trigonal SrVTeO6 (space group P312) by r2SCAN meta-GGA → formation energy -2.23 eV/atom
tetragonal ordered YSe0.2S0.8 (space group I4/m) by r2SCAN meta-GGA → formation energy -2.20 eV/atom
cubic ordered In1.5Al0.5O3 (space group Ia-3) by HSE06 hybrid DFT → formation energy -1.94 eV/atom
cubic LaPd4Sn12 (space group Im-3) by DFT (PBEsol) → formation energy -0.41 eV/atom
Fe5GaAl4 (space group P4/mmm) by r2SCAN meta-GGA → formation energy -0.22 eV/atom
triclinic CaSi2O5 by r2SCAN meta-GGA → formation energy -3.12 eV/atom; vs lab value: formation enthalpy = -2483 kJ/mol, or -3.217 eV per atom (by high-temperature oxide melt calorimetry)
rhombohedral Zr8C4O3 (space group R-3m) by r2SCAN meta-GGA → formation energy -1.75 eV/atom
CaNd2ZrN4 (space group Fmm2) by r2SCAN meta-GGA → formation energy -1.62 eV/atom
tetragonal FeCo5Ga2 (space group I4/mmm) by r2SCAN meta-GGA → formation energy -0.13 eV/atom
CaZnAl3 (space group I4mm) by r2SCAN meta-GGA → formation energy -0.32 eV/atom
orthorhombic MgCd2O3 (space group Cmc21) by r2SCAN meta-GGA → formation energy -1.75 eV/atom
cubic PaZrTc2 (space group Fm-3m) by r2SCAN meta-GGA → formation energy -0.34 eV/atom
MnFe2Ge3 (space group Cmmm) by r2SCAN meta-GGA → formation energy -0.04 eV/atom
monoclinic Cd2ScSbO6 (space group P21/c) by r2SCAN meta-GGA → formation energy -2.09 eV/atom
orthorhombic Hf3MoZn2 (space group Cmmm) by r2SCAN meta-GGA → formation energy -0.22 eV/atom
rhombohedral MgTi3Ni4 (space group R-3m) by r2SCAN meta-GGA → formation energy -0.33 eV/atom
orthorhombic ordered Ba0.5Sr0.5 (space group Cmmm) by r2SCAN meta-GGA → formation energy -0.01 eV/atom
stannite CuZn2InS4 by r2SCAN meta-GGA → formation energy -0.81 eV/atom
Nd4Pd3Ga (space group Pmm2) by r2SCAN meta-GGA → formation energy -0.79 eV/atom
orthorhombic Li5Ga6 (space group Cmmm) by r2SCAN meta-GGA → formation energy -0.29 eV/atom
orthorhombic La2PbSi2 (space group Cmmm) by r2SCAN+rVV10 → formation energy -0.79 eV/atom
CuRuO4 (space group Pnc2) by r2SCAN meta-GGA → formation energy -0.85 eV/atom
tetragonal NdAuGa3 (space group I4mm) by r2SCAN meta-GGA → formation energy -0.68 eV/atom
tetragonal Hf5MnZn4 (space group P4/mmm) by r2SCAN meta-GGA → formation energy -0.21 eV/atom